First-principles data

Task: estimate the DFT-PBEsol result for MgN$_2$Zr [R$\bar{3}$m] (biaxially strained by -1% in the (0001) plane).
Answer: E$_{strained}$ − E$_{unstrained}$ 3.830 meV per atom and average in-plane stress (tensile positive) -5.275 GPa

Task: estimate the DFT-PBEsol result for GeHfO$_8$Sn$_2$ [Cmmm].
Answer: E$_f$ -2.13 eV atom⁻¹

Q: What does DFT-PBEsol give for BeCd$_2$Se$_3$ [Cc]?
A: The v$_t$ (polycrystal) is 2.057 km s⁻¹ and the Θ$_D$ (elastic) is 239.2 K.

Task: estimate the DFT-r2SCAN result for Li2SnO3 [Cmmm].
Answer: average high-frequency dielectric constant 3.392 and static refractive index n(0) averaged over directions 1.842

Q: What does EV93 give for GaSbSe$_4$ [P$\bar{4}$2c] (lattice fixed to that of GaPSe$_4$)?
A: The calculated E$_g$ (direct) is 1.525 eV.

Task: estimate the DFT-r2SCAN result for LaNiGe3 [Fmm2].
Answer: V/N 18.8 A^3/atom

Q: What does G0W0+BSE give for Ba$_4$Ge$_3$HfO$_{12}$ [P4/mmm]?
A: The index of refraction at 589 nm (excitons included) is 2.113.

Q: What does SCAN0 give for LiNbTe$_2$ [P6$_3$/mmc]?
A: The calculated E$_g$ (direct) is 2.048 eV.

Task: estimate the DD-r2SCANH result for kesterite-type Cu$_2$S$_4$SnZn.
Answer: calculated E$_g$ (direct) 1.180 eV

Q: What does DFT-r2SCAN give for GeI$_2$SeSr$_4$ [P2/m]?
A: The density ρ is 4.271 g/cm^3, the average nearest-neighbor distance ⟨d$_{NN}$⟩ is 3.182 angstrom, the cell parameter a is 8.002 angstrom, the b lattice parameter is 4.654 angstrom, the c is 8.338 angstrom and the interaxial angle β in the conventional cell is 108.8 degrees.

Q: What does DFT-r2SCAN give for wolframite-type NiO$_4$W (remark: not the ground state)?
A: The E$_f$ is -1.99 eV atom⁻¹.
Experiment gives it a formation enthalpy of -1130 kJ/mol (298 K, Kubaschewski's thermochemical tables).

Q: What does DFT-PBEsol give for Al$_2$MgO$_4$ [R3m]?
A: The E$_f$ is -2.99 eV atom⁻¹.
As measured, Al2MgO4 (Fd-3m) has a formation enthalpy of -2299.1 kJ/mol (298.15 K, oxide melt solution calorimetry).

Q: What does DFT-PBEsol give for IrMo$_2$Ni [Pmmm]?
A: The DOS near E$_F$ (about ±0.2 eV) is 0.755 states/eV per atom, the Fermi velocity averaged over the Fermi surface is 3.767 10⁵ m/s, the arithmetic mean of the Voigt and Reuss shear moduli is 141.9 GPa, the Hill Young's modulus E$_H$ is 367.4 GPa, the intraband plasma frequency ω$_p$ (isotropic average) is 5.623 eV and the product of resistivity and electron mean free path, averaged over directions is 8.536 10⁻¹⁶ Ω m².

Q: What does DFT-HSE06 give for GaNPSb [P3m1] (remark: without LO-TO splitting)?
A: The highest optical phonon frequency at Γ is 596 cm-1.

Task: estimate the TM result for CsCl-type CoFe.
Answer: DOS near E$_F$ (about ±0.2 eV) 0.659 states/eV per atom, Fermi velocity averaged over the Fermi surface 4.289 10⁵ m/s, spin polarization near E$_F$ -55.48 % and maximum site-projected spin moment 2.789 μ_B
Experimentally, CoFe (Pm-3m) has an ordered moment of 2.8 μB (for Fe, ordered alloy, approximate, neutron diffraction and magnetization).

Task: estimate the r2SCAN+D3(BJ) result for GaS [R-3m] (-1.5% uniaxial strain along [0001], other dimensions held).
Answer: calculated E$_g$ (direct) 2.007 eV
As measured, GaS (3-layer polytype, R-3m) has a band gap of 2.55 eV (film, room-temperature photoluminescence).

Q: What does DFT-r2SCAN give for Al$_2$N$_4$ScY [C2/m]?
A: The shortest center-to-vertex distance in the Al coordination polyhedron is 2.052 angstrom and the longest Al–X distance (X = first-shell neighbor) is 2.349 angstrom.

Q: What does DFT-PBEsol give for SnSi2Ge3 [I-4m2] (-2% uniaxial strain along [001]) (remark: doubtful: the gap is so narrow that the bands may be crossed or inverted)?
A: The calculated E$_g$ (direct) is 0.061 eV.

Task: estimate the DFT-PBEsol result for ordered Cs$_{0.75}$Rb$_{0.25}$MgBi [I4mm].
Answer: E$_f$ -0.51 eV atom⁻¹

Task: estimate the DFT-r2SCAN result for ordered AgGaS$_{0.5}$Se$_{1.5}$ [C2] (biaxially strained by +0.8% in the (001) plane) (remark: without LO-TO splitting).
Answer: highest optical phonon frequency at Γ 333 cm-1

Q: What does HISS give for ordered Ba$_{0.5}$Sr$_{0.5}$Ir$_2$Ge$_2$ [Cmmm]?
A: The V/N is 19.7 A^3/atom.

Q: What does PET-OMat-S (machine-learned potential) give for Au2Ag8InSn [Cm]?
A: The arithmetic mean of the Voigt and Reuss shear moduli is 19.74 GPa, the Hill Young's modulus E$_H$ is 54.70 GPa, the highest phonon frequency at q = 0 for the cell used in the calculation is 162.3 cm-1, the mixing energy relative to AuAg$_4$Sn and AuAg$_4$In in the Amm2 structure is 1.776 meV per atom, the isotropic Poisson ratio (VRH) is 0.385 and the longitudinal acoustic velocity (polycrystalline average) is 3.114 km s⁻¹.

Q: What does DFT-r2SCAN give for Cl$_4$InK [I4$_1$/a]?
A: The V/N is 30.2 A^3/atom.

Task: estimate the WC result for AgCuSn [R$\bar{3}$m].
Answer: DOS near E$_F$ (about ±0.2 eV) 0.316 states/eV per atom

Task: estimate the rVV10 result for ordered NbS$_{0.5}$Se$_{1.5}$ [P3m1].
Answer: V/N 21.9 A^3/atom

Task: estimate the PET-OMAD-S (machine-learned potential) result for ordered GaP$_{0.25}$As$_{0.5}$Sb$_{0.25}$ [Amm2].
Answer: E$_f$ -0.25 eV atom⁻¹

Q: What does DFT-PBEsol give for PdPtRuTi [Pmmm]?
A: The isotropic Poisson ratio (VRH) is 0.274, the longitudinal acoustic velocity (polycrystalline average) is 5.739 km s⁻¹, the v$_t$ (polycrystal) is 3.201 km s⁻¹ and the Θ$_D$ (elastic) is 437.7 K.

Task: estimate the DFT-r2SCAN result for NSc$_2$ [P$\bar{3}$m1].
Answer: V/N 16.2 A^3/atom

Task: estimate the DFT-HSE06 result for La2CrCoO6 [R-3].
Answer: calculated VBM–CBM gap 1.88 eV

Q: What does CHGNet 0.3.0 (machine-learned potential) give for CHf$_3$O$_2$ [Immm] (biaxially strained by -2% in the (001) plane)?
A: The minimum optical phonon frequency ω$_{min}$ at the Γ point (imaginary modes negative) is 45.33 cm-1.

Task: estimate the DFT-r2SCAN result for Co$_3$GaMg$_2$ [R$\bar{3}$m] ((0001) biaxial strain, ε$_∥$ = +2%, ε$_⊥$ = 0).
Answer: calculated VBM–CBM gap 0.00 eV

Q: What does DFT-HSE06 give for Zr2As [I4/mmm]?
A: The DOS near E$_F$ (about ±0.2 eV) is 0.490 states/eV per atom.